{"formula": "Sc4Rh2CoPd(10-10) surface", "sg": "#166", "case": "3.9 Å thick", "xc": "HISS", "computed E_gap [eV]": 0.00}
{"formula": "CaPtGe", "sg": "P21/c", "xc": "hybrid DFT (HSE06)", "average DOS within approximately ±0.4 eV of the Fermi level [states/eV per atom]": 0.200}
{"formula": "Sr2AuSb", "sg": "#225", "case": "neutral Au vacancy (VAu), cell size N_atoms = 32", "xc": "HSE12s", "maximum spin magnetic moment on a single atom [Bohr magnetons]": 0.031}
{"formula": "MnAl", "sg": "#221", "case": "Ag on the Al site (AgAl), sublattice concentration 1/16", "xc": "DFT (PBEsol)", "ΔE_sub [eV]": 1.87}
{"formula": "Mg6Bi2N", "sg": "#225", "xc": "DFT (PBEsol)", "remark": "without LO-TO splitting", "highest optical phonon frequency at Γ [cm^-1]": 398}
{"formula": "HfPd3Ga2", "sg": "P-3m1", "case": "Cd substituting for Pd (next to 7 Ga, 1 Hf and 6 Pd), 1 in 18", "xc": "r²SCAN+SOC", "remark": "doubtful: it includes the strain energy of another functional's geometry", "ΔE_sub [eV]": 1.43}
{"formula": "Mg2SiO4", "sg": "#164", "case": "In on the Si site (InSi), sublattice concentration 1/6", "xc": "hybrid DFT (HSE06)", "remark": "doubtful: it includes the strain energy of another functional's geometry", "ΔE_sub [eV]": 8.32}
{"formula": "Ir2CoAl4", "sg": "R-3m", "case": "(0001) surface, 19.9 Å film", "xc": "BEEF-vdW", "workfunction [eV]": 4.63}
{"formula": "Heusler MnCo2Si", "sg": "Fm-3m", "case": "Ta substituting for Co, 1 in 16", "xc": "PBEsol+DMFT", "largest lasting magnetic moment of any d shell in the paramagnetic regime [Bohr magnetons]": 3.263, "maximum instantaneous local moment of a d shell [Bohr magnetons]": 3.471}
{"formula": "BaOsBiO6", "sg": "#149", "case": "neutral Bi interstitial (Bi_i), cell size N_atoms = 27", "xc": "HISS", "total spin moment ms of the cell [Bohr magnetons]": 6, "maximum spin magnetic moment on a single atom [Bohr magnetons]": 1.536}
{"formula": "Heusler TiCu2Al", "case": "Sb on the Al site (SbAl), sublattice concentration 1/8", "xc": "DFT-LDA", "average DOS within approximately ±0.4 eV of the Fermi level [states/eV per atom]": 0.515}
{"formula": "GaAlSe3", "sg": "#161", "xc": "SevenNet-0 (machine-learned potential)", "C44 [GPa]": 10.66, "νH": 0.409, "polycrystalline longitudinal sound velocity [km/s]": 4.245, "speed of sound (shear waves, polycrystal) [km/s]": 1.662, "Debye temperature (elastic) [K]": 200.7}
{"formula": "CaPdIn", "sg": "P31m", "case": "neutral N interstitial, 27-atom cell, from the pure elements", "xc": "WC", "remark": "doubtful: it includes the strain energy of another functional's geometry", "E_form [eV]": 0.03}
{"formula": "NiCuAl4", "sg": "#164", "xc": "rVV10", "average DOS within approximately ±0.4 eV of the Fermi level [states/eV per atom]": 0.394}
{"formula": "Ag2Cu", "sg": "P4/nmm", "xc": "HISS", "computed E_gap [eV]": 0.00}
{"formula": "BaSrSi(100) surface", "sg": "#62", "case": "4.2 Å thick", "xc": "hybrid DFT (HSE06)", "computed E_gap [eV]": 0.47}
{"formula": "FeCo4Ni8(110) surface", "sg": "#12", "case": "9.5 Å thick", "xc": "BEEF-vdW", "workfunction [eV]": 4.70}
{"formula": "RbLiCdS2", "sg": "#119", "case": "neutral Li-on-Cd antisite defect (LiCd), 25-atom host supercell, chemical potentials taken from the elemental phases", "xc": "r²SCAN+D3(BJ)", "E_form [eV]": 0.31}
{"formula": "La2Ir3Ga", "sg": "#166", "xc": "BEEF-vdW", "average DOS within approximately ±0.4 eV of the Fermi level [states/eV per atom]": 0.553}
{"formula": "Ag2GeS3", "sg": "#9", "xc": "hybrid DFT (HSE06)", "E_f [eV per atom]": -0.31, "expt.": "Ag2GeS3 (Cmc21): formation enthalpy -198 kJ/mol (298 K, EMF)"}
{"formula": "alpha-NaSbS2(001) surface", "case": "5.7 Å thick", "xc": "HSEsol", "computed E_gap [eV]": 1.75, "expt.": "bulk NaSbS2 (monoclinic, C2/c): band gap 1.73 eV (powder, 300 K, UV-Vis diffuse reflectance)"}
{"formula": "SrHfIr2Al", "sg": "I-4m2", "xc": "SevenNet-0 (machine-learned potential)", "Voigt–Reuss–Hill shear modulus [GPa]": 28.79, "E_Hill [GPa]": 79.65, "C11 [GPa]": 135.7, "C12 [GPa]": 84.50, "C13 [GPa]": 108.0, "C33 [GPa]": 186.6}
{"formula": "Ti3WZn2", "sg": "#123", "case": "Au on the Zn site (AuZn), sublattice concentration 1/8", "xc": "DFT-LDA", "average DOS within approximately ±0.4 eV of the Fermi level [states/eV per atom]": 0.920}
{"formula": "Mg2Zn5Te7", "sg": "#44", "case": "neutral Mg vacancy (VMg), cell size N_atoms = 28", "xc": "r²SCAN+D3(BJ)-ATM", "remark": "doubtful", "total spin moment ms of the cell [Bohr magnetons]": 0.148, "maximum spin magnetic moment on a single atom [Bohr magnetons]": 0.050}